crystal, symmetry, case, method, result, lab value
Al13Os4, C2/m, -, PBE, a 17.72 Å; lattice constant b 4.241 Å; c-axis lattice parameter 7.815 Å; cell angle beta (conventional cell) 115.8 deg, -
rock-salt neodymium monosulfide, -, -, PBEsol, a 5.674 Å, a = 5.69 Å (NaCl type)
HfO4Sr2, "Pbam, #55", -, PBE, a 6.081 Å; lattice constant b 10.35 Å; c-axis lattice parameter 3.371 Å, -
ordered W0.5Mo0.5, "Pmm2, #25", "vanadium on the W site (site 3 of 4), 1 in 16", PBEsol, a 4.436 Å; lattice constant b 4.437 Å; c-axis lattice parameter 6.274 Å; average distance from the dopant site to its 8 nearest neighbors 2.703 Å; atomic volume change ΔΩ/Ω_0 -0.547 %, -
CeZnSbO, P4/nmm, -, PBEsol, a 4.090 Å; c-axis lattice parameter 9.379 Å; density 7.266 g/cm^3; mean distance to the closest neighbouring atom 2.528 Å; min. internuclear distance 2.348 Å, "a = 4.198, c = 9.474 Å (powder, 293 K, X-ray diffraction)"
Co2O5Sr2, "P4/mmm, #123", -, PBE, a 5.539 Å; c-axis lattice parameter 3.686 Å, -
sodium zinc antimonide (NaZnSb), "P4/nmm, #129", "Au on the Zn site, 1 in 8", r2SCAN, a 4.391 Å; c-axis lattice parameter 7.488 Å; average distance from the dopant site to its 4 nearest neighbors 2.837 Å; atomic volume change ΔΩ/Ω_0 -0.515 %, -
ordered In0.5Ga0.5As0.5Sb0.5, "R3m, #160", "Ge on the As site, 1 in 7", LDA, a 4.230 Å; c-axis lattice parameter 21.38 Å; average distance from the dopant site to its 4 nearest neighbors 2.506 Å; atomic volume change ΔΩ/Ω_0 -0.789 %, -